## Cs₃EuI₅ in I4/mcm, no. 140
PBE results
E_form: -1.53 eV/atom

## KCa₂Mg₂As₃ in R3̄m, no. 166
r2SCAN+rVV10 results
net magnetization: 0.00 μB/atom

## Li7Lu3Cu2As6 in P-3m1
HSE06 results
calculated lowest direct bandgap: 1.62 eV

## LiCrS2 in I41/amd
HSE06 results
calculated band gap: 1.64 eV

## RbGaMo₂O₈ in P3̄, no. 147
r²SCAN results
modulus of elasticity in shear: 19.4 GPa
E-modulus: 42 GPa

## LaTeI in Pnma, no. 62, no spin
r2SCAN+rVV10 results
compression modulus: 42 GPa

## O'3-NaNiO2 in C2/m
a test of r2SCAN+U's magnetic order (no splitting calculated) results
mean altermagnetic spin-splitting energy calculated with the HSE06 hybrid functional: 0.000 eV

## Pd₂CuZn in I4/mmm, no. 139
r2SCAN+rVV10 results
modulus of elasticity in shear: 62.7 GPa
E-modulus: 168 GPa

## CoB₂O₄ in I4̄2d, no. 122
r2SCAN+U results
calculated band gap: 3.61 eV

## Heusler Co₂TiSn in Fm3̄m, no. 225
r²SCAN results
ρ_calc: 8.50 g/cm³
energy relative to competing phases: -68 meV/atom
E_coh: 4.72 eV/atom
total DOS at the Fermi energy: 0.21 per eV per atom
observed: density 8.49 g/cm³ (AlCu2Mn type, X-ray density)

## Sr2OsVO6 in C2/m
r2SCAN+U results
ρ_calc: 7.09 g/cm³
energy relative to competing phases: 61 meV/atom

## GdMgAgZn in F4̄3m, no. 216
PBE results
modulus of elasticity in shear: 24 GPa
E-modulus: 65 GPa

## CuAuS4 in P21/m
r2SCAN+rVV10 results
average volume per atom: 18.9 Å3/atom

## Rb₂NbF₆ in P3̄m1, no. 164
r²SCAN results
calculated band gap: 0.89 eV

## Fr₂CdPbPo₄ in C2, no. 5
r2SCAN+rVV10 results
E_form: -0.55 eV/atom

## Gd2S3-type Sc₂O₃
r²SCAN results
average volume per atom: 10.3 Å3/atom
observed: Sc2O3 (Ia-3): volume 11.96 Å³/atom (diffraction)